DFT results

Calculations on Sn2SiC [P3m1] with GGA-PBEsol yield a volume of 21 Å³ per atom.
Calculations on IrZn2 intermetallic [P-62m] with PET-MAD-S 1.6 (machine-learned potential) yield a volume of 14 Å³ per atom.
Calculations on GdY3O4F4 [Cm] with HSE yield a volume of 13 Å³ per atom.
With r²SCAN, we obtain for Pb4 Se2 Sn1 Te3 [R3m] a volume of 32 Å³ per atom.
With rigid-ion Morse (force field), we obtain for delafossite CuAlO2 [R-3m] a volume of 10 Å³ per atom. Experimentally, it has a volume of 10.04 Å³/atom (diffraction).
With AM05, we obtain for zinc-blende CoN (at 3 GPa) a volume of 9 Å³ per atom.
With r²SCAN+D3(BJ), we obtain for HfTiSn2S4Se4 [P1] a volume of 24 Å³ per atom.
With r²SCAN, we obtain for Ag2 Be1 Se1 Sn1 Te3 [P1] a volume of 29 Å³ per atom.
With r²SCAN, we obtain for Pd3AuSn2 intermetallic [P-3m1] a volume of 17 Å³ per atom.
With r²SCAN, we obtain for Ge2 Si3 Sn1 [I-4m2] (at 3 GPa) a volume of 22 Å³ per atom.
With r²SCAN, we obtain for Ga1 In1 N1 Sb1 [Pmn2_1] a volume of 21 Å³ per atom.
Calculations on Ti5Pd intermetallic [Cmmm] with r²SCAN yield a volume of 16 Å³ per atom.
Calculations on barium gallium oxide (Ba3GaO5) [I4/mcm] with HSE yield a volume of 17 Å³ per atom.
Calculations on Sr4Ir4CdInSi2 [I4mm] with PET-MAD-S 1.6 (machine-learned potential) yield a volume of 25 Å³ per atom.
Calculations on barium calcium lanthanum oxide (BaCaLa2O5) [Immm] with GGA-PBEsol yield a volume of 17 Å³ per atom.
Calculations on scandium aluminum nitride (Sc2AlN3) [Pmmn] with PET-OMAD-S (machine-learned potential) yield a volume of 10 Å³ per atom.
Calculations on BaPbI [R-3m] (+3% uniaxial strain along [11-20]) with r²SCAN+rVV10 yield a volume of 44 Å³ per atom.
Calculations on Fr2Au6Se3S [Cm] with GGA-PBEsol yield a volume of 30 Å³ per atom.
Calculations on TaNiCo4 [F-43m] with r²SCAN+rVV10 yield a volume of 12 Å³ per atom.
With HSE, we obtain for ruthenium silicide (Ru2Si3) [I4/mmm] a volume of 13 Å³ per atom. In the lab, Ru2Si3 (P-4c2) shows a volume of 13.47 Å³/atom (diffraction).
Calculations on gallium tantalum oxide (GaTaO4) [F-43m] with HSE yield a volume of 25 Å³ per atom.
With PET-MAD-S 1.6 (machine-learned potential), we obtain for strontium thallium gallium phosphide (Sr2Tl3GaP4) [Cm] a volume of 27 Å³ per atom.
With r²SCAN, we obtain for rock-salt BaO [Fm-3m] (at 0.5 GPa) a volume of 21 Å³ per atom.
With r²SCAN+rVV10, we obtain for S2 Sc2 Te1 [R3m] a volume of 24 Å³ per atom.
With r²SCAN+rVV10, we obtain for Hf6TeSe3 [Amm2] (+1% biaxial strain in the (001) plane) a volume of 22 Å³ per atom.
Calculations on ordered ZnS0.25Te0.75 [Pmm2] with r²SCAN yield a volume of 26 Å³ per atom.
With PET-MAD-S 1.6 (machine-learned potential), we obtain for F2 I1 K1 [P6_3/mmc] (under biaxial strain of +3% in the (10-10) plane) a volume of 27 Å³ per atom.
With HISS, we obtain for silver tantalum chloride (AgTaCl6) [R-3] (at 0.5 GPa) a volume of 25 Å³ per atom.
With PET-OMAD-S (machine-learned potential), we obtain for CuHg2AlSeS3 [Cm] a volume of 22 Å³ per atom.
Calculations on Sc2O2Se [P-3m1] (-1% uniaxial strain along [0001]) with SevenNet-l3i5 (machine-learned potential) yield a volume of 15 Å³ per atom.
Calculations on sodium gold carbide (NaAuC2) [P-6m2] with SevenNet-l3i5+D3(BJ) (machine-learned potential) yield a volume of 21 Å³ per atom.
Calculations on MgZrTiO5 [Cmc21] (at 8 GPa) with GGA-PBEsol yield a volume of 12 Å³ per atom.